Computed values

1. wurtzite MgS (space group P63mc): PBEsol volume 23 Å³/atom [experiment: MgS (Fm-3m): volume = 17.61 Å³/atom (diffraction)]